Compound  Space group  System  Method  Remark  Volume [Å³/atom]  observed
K5NaS3  P-62m  -  DFT (PBE)  -  34  -
In2N5Sc2Y  R-3m  -  PET-OMAD-S (machine-learned potential)  -  12  -
MgO6PtSr3  R-3c  -1.6% uniaxial strain along [1-100]  PET-OMat-S (machine-learned potential)  -  14  unstrained MgO6PtSr3 (R-3c): volume 13.56 Å³/atom (293 K, diffraction)
Cs2SnI6 (cesium hexaiodostannate(IV))  Fm-3m  -  PET-OMat-S (machine-learned potential)  -  49  volume 43.67 Å³/atom (293 K, diffraction)
MnCoSb4  P2/m  -  DFT (PBE)  doubtful  22  -
SiSn  Pm-3m  -  DFT (PBE)  -  21  -
BiLa4Sb3  Pm-3m  -2.25% uniaxial strain along [001]  SevenNet-0 (machine-learned potential)  -  35  -
CoFeNi2  Cm  -  MACE-MPA-0 (machine-learned potential)  -  11  -
PdPt3  Fm-3m  -  EAM (force field)  -  15  -
C5MoTa4  R-3m  +0.75% biaxial strain in the (10-10) plane  CHGNet 0.3.0 (machine-learned potential)  -  11  -
O4TiV  I-4m2  started as F222  DFT (PBEsol)  -  11  -
tetragonal SiS2  I-42d  -  DFT (PBE)  -  23  volume 21.34 Å³/atom (diffraction)
Al2S3 (aluminium sulphide)  P-3m1  -  PBE+D3(BJ)  -  18  -
Cd5MgS3Se3  P3m1  -  DFT (PBE)  -  27  -
ordered GaTe0.5Se0.5  R3m  -1% biaxial strain in the (0001) plane  DFT (LDA)  -  26  -
Li2Sb  P4/nmm  -  DFT (PBEsol)  -  19  Li2Sb (P-62c): volume 19.83 Å³/atom (diffraction)